{"formula": "tungsten trisulfide", "sg": "Pm-3m", "xc": "PET-MAD-S 1.6 (machine-learned potential)", "G_Hill [GPa]": 32.47, "Hill-averaged Young's modulus [GPa]": 89.37, "elastic tensor component C11 [GPa]": 242.2, "elastic tensor component C12 [GPa]": 59.37, "elastic tensor component C44 [GPa]": 13.40}
{"formula": "ZnPbS2", "sg": "R3m", "xc": "LDA", "E_f [eV/atom]": -0.5}
{"formula": "V3Se4", "case": "2D form", "xc": "PBEsol", "calculated band-gap energy [eV]": 0.0}
{"formula": "Cu5In3O4", "sg": "Cm", "xc": "r2SCAN", "remark": "doubtful: the average over energy may be far from the value at the Fermi level itself, and can even change the other way", "N(E) within ~0.4 eV of EF [states/eV per atom]": 0.181}
{"formula": "B2 AuMn", "xc": "SevenNet-0 (machine-learned potential)", "average volume per atom [Å3/atom]": 17}
{"formula": "chalcopyrite lithium gallium telluride", "xc": "r2SCAN", "harmonic average of the effective mass of holes over crystal directions [m0]": 0.357}
{"formula": "AuScSTe", "sg": "R3m", "xc": "PET-OMAD-S (machine-learned potential)", "min. optical phonon freq. at Γ (imag. as negative) [cm⁻¹]": 20.45}
{"formula": "Pd2In3", "sg": "P-3m1", "lab value": "a = 4.535, c = 5.512 Å (D5_13)", "xc": "PBE", "ρ_calc [g cm⁻³]": 8.932, "mean nearest-neighbour (NN) spacing [Å]": 2.786, "unit-cell edge length a [Å]": 4.616, "lattice parameter c [Å]": 5.615, "average distance from the Pd site to its 11 nearest neighbors [Å]": 2.922}
{"formula": "ScInO3", "sg": "R3c", "xc": "MACE-MPA-0 (machine-learned potential)", "elastic tensor component C44 [GPa]": 70.86}
{"formula": "Cr3Nb2Hf3N8", "sg": "Pm", "xc": "PBEsol", "total magnetic moment per atom [μB/atom]": 0.4}
{"formula": "La2OSe2", "case": "2D form", "xc": "HSE06", "calculated band-gap energy [eV]": 1.0}
{"formula": "zinc-blende gallium arsenide", "sg": "F-43m", "lab value": "highest zone-centre phonon = 267.5 cm⁻¹ (zone-centre TO phonon)", "xc": "RPBE", "remark": "without LO-TO splitting", "highest optical phonon frequency at Γ [cm⁻¹]": 244}
{"formula": "Ba2OCl2", "sg": "Cmmm", "xc": "PBEsol", "E_f [eV/atom]": -2.5}
{"formula": "SnTiCaSrO6", "sg": "Pmm2", "xc": "LDA", "ρ_calc [g cm⁻³]": 5.302, "mean nearest-neighbour (NN) spacing [Å]": 2.023, "unit-cell edge length a [Å]": 5.503, "lattice parameter b [Å]": 5.521, "lattice parameter c [Å]": 4.023, "average distance from the Ca site to its 12 nearest neighbors [Å]": 2.807}
{"formula": "Co7Fe", "sg": "Fmmm", "case": "(010) plane strained biaxially by -3%", "xc": "PBE", "total magnetic moment per atom [μB/atom]": 1.7}
{"formula": "Ag2CuSn", "sg": "Pmn21", "case": "-0.5% biaxial strain in the (001) plane", "xc": "PET-MAD-S 1.6 (machine-learned potential)", "E_strain [meV/atom]": 0.241, "mean in-plane normal stress in the tension-positive convention [GPa]": -0.464}
{"formula": "BiAgPCl", "case": "2D form, under an in-plane biaxial strain of -1%", "xc": "rSCAN", "calculated smallest valence-to-conduction band gap at the same k-point [eV]": 1.045}
{"formula": "H2SiMoO6", "sg": "R-3", "xc": "PBE", "E_f [eV/atom]": -1.5}
{"formula": "SnNbSr2O6", "sg": "C2/m", "xc": "PBE", "ρ_calc [g cm⁻³]": 5.633, "mean nearest-neighbour (NN) spacing [Å]": 2.132, "unit-cell edge length a [Å]": 10.07, "lattice parameter b [Å]": 5.843, "lattice parameter c [Å]": 5.904, "conventional unit cell angle β [degrees]": 124.9}
{"formula": "NbMoGe2Si2", "sg": "Pm", "case": "-0.75% biaxial strain in the (001) plane", "xc": "r2SCAN", "average volume per atom [Å3/atom]": 15}
{"formula": "ZrTiPb2O6", "sg": "Pmm2", "xc": "PBE", "remark": "doubtful", "harmonic average of the effective mass of holes over crystal directions [m0]": 0.580}
{"formula": "Na2TaNbO6", "sg": "R3", "xc": "MACE-MPA-0 (machine-learned potential)", "elastic tensor component C44 [GPa]": 47.40, "Poisson's ratio (Voigt–Reuss–Hill average)": 0.278, "vL (polycrystal) [km/s]": 5.805, "polycrystalline transverse sound velocity [km/s]": 3.219, "elastic-constant Debye temperature TD [K]": 461.1}
{"formula": "Al2GaAs3", "sg": "I-4m2", "xc": "PET-MAD-S 1.6 (machine-learned potential)", "remark": "without LO-TO splitting", "highest optical phonon frequency at Γ [cm⁻¹]": 388}
{"formula": "B2 CoHf", "case": "4 GPa", "xc": "LDA", "remark": "not the ground state", "calculated band-gap energy [eV]": 0.0}